DFT results

orthorhombic AlTi5 (Cmmm, orthorhombic)
functional: r²SCAN
calculated band gap: 0.0 eV

cubic AlNiP (F-43m, cubic)
functional: GGA-PBEsol
single-crystal elastic constant C44: 76.74 GPa
direction-averaged Drude plasma frequency: 3.168 eV
orientation-averaged ρλ product: 27.89 10⁻¹⁶ Ω m²
ν_VRH: 0.347
longitudinal acoustic velocity (polycrystalline average): 6.663 km s⁻¹
aggregate shear-wave velocity VS: 3.221 km s⁻¹

AgI (Fm-3m)
functional: GGA-PBEsol
average volume per atom: 27 A^3/atom
experiment: AgI (P6mm): volume = 34.45 Å³/atom (diffraction)

triclinic TlHSiF6 (P1, triclinic)
functional: GGA-PBEsol
remark: doubtful
effective mass of electrons: 0.83 m_e

SrAg6F8 (R-3), +3% uniaxial strain along [1-100], other dimensions held
functional: GGA-PBEsol
strain energy per atom: 2.911 meV atom⁻¹
axial stress under uniaxial loading (tensile positive): 2.001 GPa

CdInPTe (R3m)
functional: r²SCAN
remark: doubtful: the gap is so narrow that the bands may be inverted
harmonic average of the effective mass of holes over crystal directions: 0.109 m_e

tetragonal Hg2GeSiAs4 (I-4, tetragonal), [001] axis strained uniaxially by +2%
functional: optB88-vdW
strain energy per atom: 1.491 meV atom⁻¹
axial stress under uniaxial loading (tensile positive): 0.947 GPa

C2N2 (Pbca)
functional: HSE06+D3
calculated direct band gap: 6.263 eV